Computed values

wurtzite zinc monosulfide [P6$_{3}$mc, no. 186] was studied in r2SCAN, where its atomic volume equals 19.6 Å³ per atom. Experiment gives it a volume of 19.81 Å³/atom (diffraction).
Within PET-OMAD-S (machine-learned potential), ilmenite CdSnO3 [R-3] is found to have an atomic volume of 13.0 Å³ per atom.
BeH2 [P42/mnm] was studied in LDA, where its atomic volume equals 5.4 Å³ per atom. Experimentally, BeH2 (Ibam) has a volume of 8.09 Å³/atom (diffraction).
CsCl-type ScRu was studied in LDA, where its atomic volume equals 15.5 Å³ per atom. Experiment gives ScRu (Pm-3m) a volume of 16.43 Å³/atom (diffraction).
hexagonal nickel monoselenide [P6$_{3}$/mmc, no. 194] was studied in LDA, where its atomic volume equals 14.3 Å³ per atom. Measurements on NiSe (P63/mmc) find a volume of 15.55 Å³/atom (diffraction).
monoclinic silicon(IV) oxide (SiO$_{2}$) [Cc, no. 9] (at 6 GPa) was studied in PET-OMAD-S (machine-learned potential), where its atomic volume equals 12.5 Å³ per atom. In experiments on SiO2 (Cc) at ambient pressure, the volume is 14.65 Å³/atom (diffraction).
Within PBEsol, LaZn [Pm-3m] (-1.5% biaxial strain in the (110) plane) is found to have an atomic volume of 24.6 Å³ per atom. In the lab, unstrained LaZn (Pm-3m) shows a volume of 26.37 Å³/atom (diffraction).
rhombohedral PbSnSSe [R3m, no. 160] was studied in PBEsol, where its atomic volume equals 26.0 Å³ per atom.